Benchmark for C6H16B10 (P-1)

Volume
- expt.: 9.52 Å³/atom (296 K, diffraction)
- calculated, r²SCAN+rVV10: 8.75 Å³/atom